Calculated properties

Q: What does r²SCAN+D4 give for the (100) surface of Cd2ZnS2Te [Imm2] (4.1 Å film)?
A: The calculated band gap is 2.31 eV.

Q: What does DFT-PBEsol give for monoclinic Ba3Cu6Si2Ge [C2/m, no. 12]?
A: The calculated band gap is 0.00 eV.

Q: What does optB86b-vdW give for a (10-10)-oriented film of magnesium lanthanum germanide (Mg6La2Ge3) (approximately 7 Å thick, indexed in the ordered unit cell, with Si on the outermost Ge sites)?
A: The calculated band gap is 0.00 eV.

Task: estimate the DFT (r2SCAN) result for a (110) slab of tetragonal Ti-Ta-W-Al compound TiTaWAl [P4mm, no. 99] (6.9 Å slab).
Answer: calculated band gap 0.00 eV

Q: What does r²SCAN-L give for orthorhombic iron palladium sulfide (FePd2S2) [Ibam, no. 72]?
A: The calculated band gap is 0.00 eV.

Q: What does DFT (r2SCAN) give for a (100) slab of monoclinic magnesium hafnium titanium nitride (Mg3Hf2TiN6) [C2/m, no. 12] (6.6 Å slab)?
A: The calculated band gap is 1.07 eV.

Task: estimate the hybrid DFT (HSE06) result for the (110) surface of AgCuAl3 [I4mm] (11.9 Å film).
Answer: calculated band gap 0.00 eV

Task: estimate the DFT (r2SCAN) result for monoclinic gold tin antimonide (Au3Sn2Sb) [C2/c, no. 15].
Answer: calculated band gap 0.00 eV

Task: estimate the HISS result for the (010) surface of SrNiF4 [Cmc21] (14.3 Å film) (remark: not the ground state).
Answer: calculated band gap 6.99 eV

Q: What does vdW-DF3-opt2 give for a (010) slab of monoclinic Ba-Sr-Ca compound Ba4Sr3Ca2 [C2/m, no. 12] (13.3 Å slab)?
A: The calculated band gap is 0.00 eV.

Q: What does hybrid DFT (HSE06) give for monoclinic MgHg3STe3 [Cm, no. 8]?
A: The calculated band gap is 0.41 eV.

Task: estimate the N12-SX result for In4GaAs3Sb2 [Cm].
Answer: calculated band gap 0.18 eV

Task: estimate the HISS+SOC result for a (100) slab of orthorhombic titanium telluride (TiTe) [Pnma, no. 62] (10.1 Å slab) (remark: doubtful).
Answer: calculated band gap 0.45 eV

Q: What does hybrid DFT (HSE06) give for monoclinic Mg-Pt-Ag compound Mg6Pt5Ag [P2/m, no. 10]?
A: The calculated band gap is 0.00 eV.

Q: What does HSE12s give for trigonal Ir-Co-Ni compound IrCo4Ni3 [P3m1, no. 156]?
A: The calculated band gap is 0.00 eV.

Experimentally, bulk ScVO4 (I41/amd) has an optical gap of 3.49 eV (77 K, lowest band of the luminescence excitation spectrum).
Q: What does DFT (r2SCAN) give for a (010) slab of monoclinic scandium vanadium oxide (ScVO4) [P2/c, no. 13] (15.6 Å slab)?
A: The calculated band gap is 2.38 eV.

Q: What does DFT (LDA) give for a (110) slab of monoclinic Sc6As2S [C2/m, no. 12] (7.0 Å slab)?
A: The calculated band gap is 0.00 eV.

Q: What does r²SCANh give for monoclinic BeZnGe2As4 [C2, no. 5]?
A: The calculated band gap is 1.44 eV.

As measured, bulk SnO2 (P42/mnm) has a band gap of 3.6 eV (bulk).
Q: What does DFT (r2SCAN) give for a (100) slab of orthorhombic tin oxide (SnO2) [Pnma, no. 62] (9.2 Å slab)?
A: The calculated band gap is 0.87 eV.

Task: estimate the hybrid DFT (HSE06) result for tetragonal ordered Rb2Al0.5In2.5 [I4mm, no. 107].
Answer: calculated band gap 0.38 eV

Q: What does DFT-PBEsol give for a (100) slab of orthorhombic In5N2PAs2 [Imm2, no. 44] (5.9 Å slab)?
A: The calculated band gap is 0.52 eV.

Measurements on bulk CrB2 (P6/mmm) find a band gap of 0 eV (a metal, no gap).
Q: What does hybrid DFT (HSE06) give for a (10-11) slab of AlB2-type CrB2 [P6/mmm, no. 191] (5.8 Å slab)?
A: The calculated band gap is 0.00 eV.

Task: estimate the sX-LDA result for a (100) slab of orthorhombic potassium tin hydride (KSnH) [Ama2, no. 40] (7.0 Å slab).
Answer: calculated band gap 1.12 eV

Task: estimate the HSE12 result for a (110)-oriented film of CsH2N (around 10 Å in thickness, indices relative to the ordered structure's axes).
Answer: calculated band gap 3.09 eV